With PBEsol, we obtain for ordered Hg0.5Zn0.5S(10-10) (P63mc) (6.8 Å thick film) an electron affinity of 4.6 eV.
Calculations on a two-dimensional structure of VOCl (vanadium(III) oxychloride) (Pmmn) (2 layers thick) with LDA+U yield an ionization energy of 6.9 eV.
Calculations on a two-dimensional structure of CdI2-type hafnium disulfide (1 monolayer) with PBE+D3(BJ) yield an ionization energy of 6.3 eV.
With PBEsol, we obtain for CaCdF4(100) (C2/m) (12.5 Å thick film) a surface energy of 0.4 J/m2.
Calculations on a two-dimensional structure of CuSnO2 (P4mm) (1 monolayer) with r2SCAN+D3(BJ) yield a cleavage energy of 0.3 J/m2.
Calculations on Si2GeN4 (P21/m) with PBEsol yield a lattice constant a of 7.742 Å, a lattice constant b of 2.965 Å and a lattice constant c of 7.772 Å.
Calculations on rhombohedral germanium selenide (R3m) with PBEsol yield a calculated smallest direct gap of 0.422 eV. Experimentally, GeSe (Pnma) has a smallest direct gap of 1.15 eV (single crystal, room-temperature absorption).
Calculations on the W_{Cr} defect in Rb3Cr2Cl9 (P63/mmc) (1 of 4 replaced) with HSE06 yield a largest spin moment on one atom of 2.946 μB.
Calculations on GeSi4C (P3m1) with PBE yield an elastic constant C33 of 237.8 GPa, an elastic constant C44 of 63.28 GPa, a Poisson's ratio (Hill average) of 0.216, a Vickers hardness (empirical estimate) of 10.29 GPa, a longitudinal speed of sound in a polycrystal of 7.811 km/s and a transverse speed of sound in a polycrystal of 4.702 km/s.
Calculations on the Ge_{Sb} defect (site 4 of 6) in Sb2STe2 (P1) (1 of 12 replaced) with PBE+D3 (remark: doubtful) yield a substitution energy of 0.0 eV.
With PBE, we obtain for TiTaGe2 (Amm2) a transverse speed of sound in a polycrystal of 2.160 km/s and an elastic Debye temperature of 283.4 K.
Calculations on Fe3Ge (Pm-3m) with LDA yield a net moment of 1.7 μB/atom. Experimentally, it has a saturation moment per atom of 1.65 μB (cubic).